Co₅Y (P6/mmm) (j: 1.2, double counting: fixed, kelvin: 600) was studied in r2SCAN+DMFT at 600 K with J = 1.2 eV and a fixed double counting, paramagnetic, where its paramagnet's gap by DMFT equals 0.0 eV.
The (001) surface of Mo2N (I41/amd) was studied in the study of adsorption in the RPA (on RPBE's orbitals and structures), where its energy of CO on one atom less that at its best other site, in the RPA equals -0.24 eV.
A Si_P center in P₄S₆ (tetraphosphorus hexasulfide) (P2₁/c) was studied in the study of a defect in HSE06 (with r2SCAN+rVV10's lattice and size correction), where its defect's donor level by HSE06, below the conduction-band bottom equals 1.68 eV, its defect's acceptor level by HSE06, above the valence-band top equals 1.39 eV and its defect's deepest level by HSE06, from the nearer band edge equals 1.39 eV.
A Heᵢ center in Ti₂As (I4/mmm) was studied in DFT (r2SCAN), where its binding energy of one added He atom equals -3.22 eV, its volume that one added He atom takes up equals 8.7 Å³ and its change of the cell's net moment with one He atom added equals 0.00 μB.
GaBeIr₂ (Fm3̄m) was studied in MS2, where its formation energy equals -0.49 eV/atom.
Within hybrid DFT (HSE06), monoclinic lanthanum tantalate (P2₁/c) is found to have an electronic permittivity of 4.38, a lowest optical vibration at Γ of 41 cm⁻¹ and a highest vibration at Γ, with the longitudinal shift of 880 cm⁻¹. Measurements on LaTaO4 (P21/c) find an electronic permittivity of 4.63 (monoclinic P21/c, ceramic, 300 K, infrared reflectivity fit).
YHf3N4 (P63/mmc) was studied in DFT (PBEsol), where its bulk modulus equals 248 GPa.
Within DFT (r2SCAN), a (211)-oriented MgLa₃N surface (Pm3̄m) is found to have a work function of 2.53 eV.
CuV₁₂Ge₃ (Pmmm) was studied in DFT (PBEsol), where its shear modulus equals 67 GPa and its Young's modulus equals 181 GPa.
Y2Hf2N3 (R-3m) (no spin) was studied in DFT (r2SCAN), where its formation energy equals -1.59 eV/atom.
Within DFT (r2SCAN), the (114) surface of Nb3Be3Ga2 (Cmcm) is found to have a surface energy of 2.46 J/m2.
Within r2SCAN+rVV10, a neutral V_Cu center in CuYBaTe₃ (Cmcm) (Cu-rich) is found to have a formation energy of 0.39 eV.
The (110) surface of NaAlSe2 (I4/mcm) was studied in r2SCAN+rVV10 (remark: about 2.1 eV more on a face of like energy), where its semilocal electron affinity equals 1.29 eV and its semilocal ionisation energy equals 4.30 eV.
Ba₂O₂F₂ (C2/m) was studied in hybrid DFT (HSE06), where its formation energy equals -2.96 eV/atom.
rock salt lutetium monotelluride was studied in DFT (PBEsol), where its density equals 9.54 g/cm³, its energy above competing phases equals 57 meV/atom and its states at Fermi level equals 0.55 per eV per atom.
Within DFT (r2SCAN), SnAl₂O₅ (Cmcm) is found to have a shear modulus of 86 GPa and a Young's modulus of 223 GPa.
Within r2SCAN+U, spinel cadmium chromite is found to have a bulk modulus of 186 GPa.
a (111)-oriented antifluorite Rh₂As surface was studied in RPBE, where its adsorption energy of H by RPBE equals 0.24 eV, its adsorption energy of CH3 by RPBE equals 1.02 eV and its adsorption energy of H less that of CH3 by RPBE equals -0.79 eV.
Ta₃S₄ (P3̄m1) was studied in DFT (r2SCAN), where its net magnetic moment equals 0.00 μB/atom.
Within DFT (r2SCAN), HfSmF₇ (P2₁) is found to have a bulk modulus of 53 GPa.
a (101̄7)-oriented Ag₆Pd surface (R3̄m) was studied in the study of adsorption in HSE06 (starting from r2SCAN's structures), where its adsorption energy of H by HSE06 equals -0.111 eV, its adsorption energy of CO by HSE06 equals -1.19 eV and its adsorption energy of H less that of CO by HSE06 equals 1.08 eV.
ceria (cerium dioxide) was studied in DFT (r2SCAN), where its formation energy equals -3.72 eV/atom. Experiment gives it a formation enthalpy of -1083 kJ/mol (298.15 K).
Within DFT (r2SCAN), a neutral V_Y center in Ga₃PtY (I4mm) is found to have a change of the net moment by a vacancy of 0.00 μB.
Within DFT (r2SCAN), NiCu₆Y₂Ba₄O₁₅ (Cmmm) is found to have a shear modulus of 55 GPa and a Young's modulus of 143 GPa.